Computed values

DFT (PBE) gives the ordered InP$_{0.5}$Sb$_{0.5}$(11-20) surface (space group P3m1, no. 156) (4.4 Å film) a calculated band-gap energy of 1.6 eV. DFT (PBEsol) predicts that Fe2SeTe (space group Pmmn) has a volume of 16 Å³/atom. PET-OMAD-S (machine-learned potential) gives chalcopyrite CuAlSe$_{2}$ a stiffness matrix element C44 of 38.20 GPa, a ν (Hill average) of 0.331, a longitudinal sound velocity v$_{l}$ (polycrystalline) of 4.676 km s⁻¹, a S-wave velocity of the polycrystalline material of 2.350 km s⁻¹ and a θ$_{D}$ from the mean sound velocity of 283.1 K. PET-MAD-S 1.6 (machine-learned potential) gives K2NaScF6 (space group P4/mmm) a volume of 15 Å³/atom. In the lab, K2NaScF6 (Fm-3m) shows a volume of 15.20 Å³/atom (diffraction). DFT-LDA gives the ordered CdS$_{0.75}$Se$_{0.25}$(010) surface (space group Cm, no. 8) (4.2 Å film) an IP of 6.3 eV. r2SCAN+rVV10 gives Cd1 Mg5 O12 Pb6 (space group I4mm, no. 107) a volume of 18 Å³/atom. DFT (PBE) gives Ta on the vanadium site ($\mathrm{Ta_{V}}$) in Co1 Ni1 Si2 V2 (space group P-4m2, no. 115) (1 in 8) a cell length a of 3.872 angstrom, a c-axis lattice parameter of 5.483 angstrom, an average distance from the dopant site to its 10 nearest neighbors of 2.627 angstrom and a change in average atomic volume of 1.717 %. DFT (PBEsol) predicts that a sheet of MnZnCl4 has a magnetic moment per atom of 0.8 μ_B/atom. DFT-LDA gives the ordered Al$_{0.5}$Ga$_{0.5}$P(11-20) surface (space group P3m1, no. 156) (9.7 Å film) an E$_{vac}$ − E$_{CBM}$ of 4.2 eV. PBE+D3 gives the Ga1 In1 S3(010) surface (space group Cm, no. 8) (7.7 Å film) (remark: doubtful: it includes the strain energy of another functional's geometry) a surface energy γ of 0.4 J/m2. rVV10 gives Al2 Ga1 In2 N6 Sc1 (space group Cm, no. 8) a m$_{e}$* of 0.20 m_0. PBE0@PBE predicts that the (110) surface of HfMoN2O2 (space group C2/m) (11.2 Å film) has an E$_{vac}$ − E$_{CBM}$ of 3.6 eV. r2SCAN meta-GGA gives the Hf1 Se1 Si1(100) surface (space group P4/nmm, no. 129) (7.2 Å film) an IP of 4.8 eV. r2SCAN+D4 gives a neutral Ga-on-In antisite defect ($\mathrm{Ga_{In}}$) (site 4 of 4) in As3 Ga2 In4 P3 (space group Cm, no. 8) (36-atom cell) a calculated widest gap in the density of states around E$_{F}$ of 0.644 eV and a calculated energy gap between occupied and unoccupied states of 0.644 eV. DFT (PBEsol) gives Hf2TiC3 (space group Immm) a D$_{calc}$ of 10.61 g cm⁻³, an average distance from each atom to its closest neighbor of 2.235 angstrom, a cell length a of 3.192 angstrom, a lattice constant b of 4.522 angstrom, a c-axis lattice parameter of 9.560 angstrom and an average distance between Ti and its 6 nearest neighbours of 2.232 angstrom. DFT (PBEsol) gives the (110) surface of TiCu (space group P4/mmm) (7.4 Å film) a near-Fermi-level density of states (DOS, window half-width ≈ 0.2 eV) of 1.495 states/eV per atom.